formula	symmetry	case	functional	remark	result	lab value
KZnBi	P4/nmm	-	DFT-LDA	-	volume per atom 28.1 A^3/atom	-
Mg4Zn3Se5Te2	R3m	-	r2SCAN meta-GGA	-	density ρ 5.273 g/cm^3; average nearest-neighbor distance 2.740 Å; lattice parameter a 3.908 Å; c 67.38 Å; Zn-site bond length averaged over the 6 nearest neighbours 2.748 Å	-
TaNb10	C2/m	+0.5% biaxial strain in the (001) plane	DFT (PBEsol)	-	DOS near EF (about ±0.4 eV) 1.385 states/eV per atom; total energy per atom referenced to zero strain 0.378 meV per atom; average in-plane stress (tensile positive) 0.973 GPa	-
Ni9ZnBi2	P4/mmm	constrained to the Ni9ZnSb2 lattice	DFT (PBEsol)	-	bulk modulus B0 225 GPa	-
Fe6Co	R-3m	-	rVV10	-	lowest optical phonon frequency at Γ (imaginary shown as negative) 182.9 cm^-1	-
TiCu5	F-43m	+1% uniaxial strain parallel to [110]	HSE06 hybrid DFT	-	DOS near EF (about ±0.2 eV) 0.488 states/eV per atom; total energy per atom referenced to zero strain 0.687 meV per atom; stress along the uniaxial loading direction (positive for tension) 1.696 GPa	-
CaSn2Bi2	R-3m	(10-10) in-plane biaxial strain of -1%	HSE06 hybrid DFT	-	DOS near EF (about ±0.2 eV) 0.058 states/eV per atom; total energy per atom referenced to zero strain 1.345 meV per atom; average in-plane stress (tensile positive) -0.681 GPa	-
La2FeRhO6	R-3	-	PBEsol+DMFT	-	calculated electronic band gap 2.35 eV	-
FeCo9Pt2	P3m1	-	DFT (PBEsol)	without LO-TO splitting	top zone-centre optical mode 295 cm^-1	-
AsOF	P21/c	-	SevenNet-0+D3(BJ) (machine-learned potential)	-	formation energy per atom -1.64 eV per atom	-
In3Cu2Co2Sb3	P3m1	-	DFT-LDA	doubtful: it includes the strain energy of another functional's geometry	formation energy per atom -0.01 eV per atom	-
MnIr2Ge	Fm-3m	-	vdW-DF2	-	calculated electronic band gap 0.00 eV	-
MnAl2HfO6	R3	-	MACE-MPA-0 (machine-learned potential)	not the ground state	volume per atom 10.4 A^3/atom	-
NaLiZnO2	P3m1	-2.4% uniaxial strain parallel to [0001]	r2SCAN meta-GGA	-	calculated smallest direct gap 2.359 eV	-
Ti3PtSi4	Pm	-0.75% uniaxial strain along [001]	r2SCAN meta-GGA	-	DOS near EF (about ±0.2 eV) 0.564 states/eV per atom; total energy per atom referenced to zero strain 0.285 meV per atom; stress along the uniaxial loading direction (positive for tension) -0.643 GPa	-
AgAlSiO4	I-4	-	HSE06 hybrid DFT	-	calculated electronic band gap 3.90 eV	-
Hf4CN2	P1	-	HSE06 hybrid DFT	doubtful: it includes the strain energy of another functional's geometry	total-energy difference E − E(ordered C2/m) -37.49 meV per atom	-
Si2S3	P-31m	-	TM	doubtful: it includes the strain energy of another functional's geometry	formation energy per atom -0.42 eV per atom	-
CuAuAl2Se4	I-4	P = 2 GPa	evGW0@r2SCAN	-	calculated electronic band gap 1.73 eV	-
GeAs4S7	P-3m1	-	HSEsol	-	calculated electronic band gap 0.86 eV	-
Hf2Zr2CN3	P3m1	(0001) in-plane biaxial strain of +1.5%	r2SCAN meta-GGA	-	DOS near EF (about ±0.2 eV) 0.243 states/eV per atom; total energy per atom referenced to zero strain 9.700 meV per atom; average in-plane stress (tensile positive) 8.834 GPa	-
Ti2AuAl	I4/mmm	-	RPA@r2SCAN	-	formation energy per atom -0.43 eV per atom	-
YMn2P2	I4/mmm	-	MACE-MPA-0 (machine-learned potential)	-	lowest optical phonon frequency at Γ (imaginary shown as negative) 139.4 cm^-1	-
Hg3BiI3	Pm	-	DFT (PBEsol)	-	volume per atom 38.9 A^3/atom	-
S	I4/mmm	P = 1 GPa	r2SCAN+rVV10	-	volume per atom 21.3 A^3/atom	S (Fddd) at ambient pressure: volume 25.32 Å³/atom (diffraction)
BaPbHf2O6	Pmm2	-	DFT-LDA	doubtful: it includes the strain energy of another functional's geometry	formation energy per atom -3.26 eV per atom	-
L12 PtCo3	-	(110) in-plane biaxial strain of -2.4%	MEAM (force field)	-	volume per atom 12.2 A^3/atom	-
ErNiO2	R-3m	-	DFT (PBEsol)	not the ground state	volume per atom 14.7 A^3/atom	-
Ga5Al3TeSe7	P3m1	under biaxial strain of -2.25% in the (0001) plane, other dimensions fixed	SCAN	doubtful	effective mass of electrons 0.57 mₑ	-
Y4Ir7Pb6	Im-3m	uniaxial [001] strain of +1%, laterally clamped	PET-MAD-S 1.6 (machine-learned potential)	-	total energy per atom referenced to zero strain 1.297 meV per atom; stress along the uniaxial loading direction (positive for tension) 2.050 GPa	-
Mg4RhPd2Ag	R-3m	-	r2SCAN meta-GGA	-	DOS near EF (about ±0.2 eV) 0.400 states/eV per atom	-
Na2CaHfTe4	P2/m	(010) in-plane biaxial strain of +1%	r2SCAN+D3(BJ)-ATM	-	volume per atom 30.4 A^3/atom	-